Computed values

According to PBEsol, Ti2WAl5 in Pmm2 has a room-temperature resistivity of 38.3 μΩ·cm.

At the r2SCAN level, trigonal Ba₂CaH₆ in P3̄m1 shows a calculated smallest valence-to-conduction band gap at the same k-point of 2.877 eV.

At the r2SCAN level, rhombohedral ordered Hg₀.₄Zn₀.₆S₀.₄Te₀.₆ in R3m ([11̄00]–[112̄0] shear strain: +4.5%) shows a strain energy of 3.537 meV/atom and a shear stress σs of 0.936 GPa.

At the r2SCAN level, monoclinic ScHfTi₂O₄ in P2/m shows a calculated bandgap energy of 0.00 eV.

According to r2SCAN, orthorhombic BaCaMg in Imma has a mean atomic volume of 43.0 Å³ per atom.

According to PET-MAD-S 1.6+D3(BJ) (machine-learned potential), orthorhombic TiS₃ in Cmcm (-0.75% biaxial strain parallel to (010)) has a softest optical mode frequency at q = 0 (negative if unstable) of 70.14 1/cm.

According to LDA, orthorhombic ordered PbSe₀.₂₅Te₀.₇₅ in Cmmm (remark: without LO-TO splitting) has an ω_max(Γ) of 118 1/cm.

At the r2SCAN level, orthorhombic NbTaAl in Imma (same cell size and shape as NbWAl) shows a mean distance to the closest neighbouring atom of 2.732 angstrom and an average Ta-site bond length (6 nearest neighbors) of 2.597 angstrom.

At the optB86b-vdW level, triclinic Nb₃Mo₂WRu₃Ni₃ in P1̄ (remark: doubtful: it includes the strain energy of another functional's geometry) shows a formation enthalpy of -0.08 eV per atom.

At the CAM-B3LYP level, MgZn2O3 in P3m1 (+1.5% biaxial strain in the (0001) plane) shows a calculated smallest valence-to-conduction band gap at the same k-point of 6.070 eV. In the lab, MgZn2O3 (alloy, P63mc) shows a band gap of 3.99 eV (film, optical transmission).

According to rSCAN, KAuI2 in P63/mmc (remark: doubtful: it includes the strain energy of another functional's geometry) has a formation enthalpy of -0.93 eV per atom.

At the r2SCAN level, monoclinic Ca₆Te₂S₃Se in C2 (remark: without LO-TO splitting) shows an ω_max(Γ) of 261 1/cm.